Within vdW-DF-cx, La2FeAlO6 (P4/mmm, #123) (at a pressure of 10 GPa) is found to have a density of states N(E) averaged over approximately EF ± 0.2 eV of 0.256 states/eV per atom and a spin polarization near the Fermi level of -57.48 %.
Within PBEsol+D3, a two-dimensional structure of CdI2 (both in-plane lattice constants changed by +1.5%) is found to have a lowest zone-centre optic mode frequency (negative when imaginary) of 58.22 cm-1.
TaWCrC (P-3m1, #164) (+1.2% strain applied along the [0001] axis) was studied in LDA, where its ⟨ε⊥⟩ equals -0.282 %.
Co2NiSn6 (P-3m1, #164) was studied in LDA, where its density ρ equals 8.752 g cm⁻³, its ⟨dNN⟩ equals 2.608 Å, its a equals 4.307 Å, its lattice constant c equals 10.50 Å and its Sn-site bond distance averaged over the first neighbor shell equals 2.768 Å.
Al3As2Sb (P3m1, #156) was studied in GGA-PBEsol, where its lowest zone-centre optic mode frequency (negative when imaginary) equals 50.33 cm-1.
Within HSE, rutile GeO2 is found to have a computed smallest direct gap of 3.063 eV. In experiments on it, the band gap is 4.68 eV (rutile).
SnSi7 (R3m) (+2% biaxial strain in the (0001) plane, other dimensions held) was studied in GGA-PBE, where its E_strain equals 9.970 meV atom⁻¹ and its average of the two in-plane principal stresses (tension taken as positive) equals 3.523 GPa.
Within SevenNet-0+D3(BJ) (machine-learned potential), SnZnO2 (P4mm, #99) (remark: doubtful: it relaxed to a cell whose proportions differ from the given one's by over 8%; without LO-TO splitting) is found to have a top zone-centre optical mode of 472 cm-1.
Within r²SCAN, ZrGe2O6 (C222, #21) is found to have a computed smallest direct gap of 4.896 eV.
rhombohedral graphite (C) (R-3m) (+1.5% biaxial strain in the (0001) plane) was studied in vdW-DF-cx, where its V/N equals 8.9 Å^3/atom. As measured, unstrained C (R-3m) has a volume of 8.74 Å³/atom (diffraction).
Within MACE-MPA-0 (machine-learned potential), FeCo2Ni4Au (Pmm2) is found to have a VRH shear modulus G of 85.74 GPa, an isotropic Young's modulus in the Voigt–Reuss–Hill (VRH) scheme of 223.2 GPa, a Hill-averaged Poisson ratio of 0.302, a polycrystalline P-wave velocity of 5.376 km/s, a polycrystalline shear wave velocity of 2.865 km/s and a Debye temperature from elastic wave velocities of 415.9 K.
Mn2PBr (R3m, #160) (at a pressure of 2 GPa) was studied in MACE-MPA-0 (machine-learned potential) (remark: not the ground state), where its V/N equals 19.1 Å^3/atom.